1. monoclinic Zn₄Sr₃Ba₅S₁₂ [Pm, no. 6]: DFT-PBE mean distance from Sr to its 7 nearest neighbours 3.122 Å, mean distance from Ba to its 7 nearest neighbours 3.223 Å
2. Cs2IrCl6 [Fm-3m]: DFT-PBEsol density of states within about 0.2 eV of the Fermi level 0.744 states/eV per atom, spin polarisation near the Fermi level -83.15 %, largest spin moment on one atom 0.597 μB
3. trigonal TiHf₃Si₂C₆ [P31m, no. 157]: DFT-r2SCAN (remark: doubtful: it includes the strain energy of another functional's geometry) formation energy -0.3 eV per atom
4. PdPb2 [I4/mcm], (101) surface, 4.4 Å film: DFT-r2SCAN density of states within about 0.2 eV of the Fermi level 0.431 states/eV per atom
5. rhombohedral Bi₂Te₃ [R3̄m, no. 166], sheet, thickness 1 layer: SevenNet-0+D3(BJ) (machine-learned potential) cleavage energy 0.4 J/m²
6. orthorhombic MoTaS₄ [Pmmn, no. 59]: LDA (VWN) (remark: doubtful) density of states within about 0.4 eV of the Fermi level 0.430 states/eV per atom
7. hexagonal ordered Sn₀.₅Ge₀.₅ [P6̄m2, no. 187], (0001) surface, H-passivated thin film, t = 14.1 Å: DFT-PBE density of states within about 0.2 eV of the Fermi level 0.021 states/eV per atom
8. SnSb₂Te₄, Te_{Sn}⁰ in a sheet, 28 atoms per supercell, pure elements as reference: optB88-vdW (remark: doubtful: it includes the strain energy of another functional's geometry) formation energy 1.6 eV
9. trigonal V₂Si₃C₅ [P3m1, no. 156], v_{Si}⁰ (site 2 of 3), 40-site supercell: DFT-PBE density of states within about 0.4 eV of the Fermi level 0.437 states/eV per atom
10. monoclinic ordered GeSe₁.₅S₀.₅ [C2, no. 5]: PET-OMat-S (machine-learned potential) shear modulus (Hill average) 10.51 GPa, Young's modulus (Hill average) 25.79 GPa, highest zone-centre vibration of the computed cell 346.4 cm⁻¹, energy of mixing from GeSe2 and GeS2 in the I-42d structure 2.879 meV/atom
11. trigonal Al₃CuNi [P3̄m1, no. 164], Au_{Cu}, 1-in-6 replacement: DFT (LDA) density of states within about 0.4 eV of the Fermi level 0.207 states/eV per atom
12. Si₃AsP₂, sheet: DFT-PBEsol energy of mixing from SiP and SiAs as such sheets 4.475 meV/atom
13. trigonal ZnPbSSe [P3m1, no. 156], (112̄0) surface, 7.9 Å slab: MS2 (remark: doubtful: it includes the strain energy of another functional's geometry) surface energy 0.1 J/m²
14. Fe2SbAsS2 [Pc]: DFT (LDA) electron effective mass 0.92 electron masses
15. rhombohedral LiNaN₂O₆ [R3̄, no. 148]: DFT-PBE volume 11 Å³ per atom
16. MoW2S6 [Cm]: GFN1-xTB (tight binding) volume 17 Å³ per atom
17. A-type Lu₂O₃, (0001) surface, 17.2 Å slab: DFT-PBEsol ionization energy 6.5 eV
18. KLaHf2O6 [I-42m]: DFT-HSE06 calculated band gap 5.7 eV
19. β-Si₃N₄ [P6₃/m, no. 176]: DFT-PBE lattice constant a 7.662 Å, lattice constant c 2.925 Å, density 3.133 g/cm³, mean distance to the nearest neighbour 1.744 Å, shortest distance between two atoms 1.742 Å; vs experiment: a = 7.608, c = 2.911 Å (β), density 3.1 g/cm³ (β, ceramic, hot-pressed)
20. monoclinic Sc₄YN₅ [C2/m, no. 12], (100) surface, 18.8 Å slab: revPBE ionization energy 3.3 eV
21. monoclinic ordered WS₁.₇₅Se₀.₂₅ [Cm, no. 8], Cl_{S} (site 4 of 7), 1-in-14 replacement: PBE+D3(BJ) substitution energy 1.7 eV
22. monoclinic ZrO₂, (010) surface, 10.4 Å slab: HSE06@PBE calculated smallest direct gap 3.465 eV; vs experiment: bulk ZrO2 (monoclinic, P21/c): smallest direct gap 5.3 eV (electron energy loss spectroscopy)
23. ordered Mg₀.₅Cd₀.₅, (110) film, around 8 Å in thickness: DFT-PBE work function 3.8 eV
24. triclinic Pt₃PdSe₄S₄ [P1̄, no. 2]: DFT-PBEsol hole mass (harmonic mean over directions) 0.665 m_e, energy of mixing from PdSeS and PtSeS in the P21/c structure -0.241 meV/atom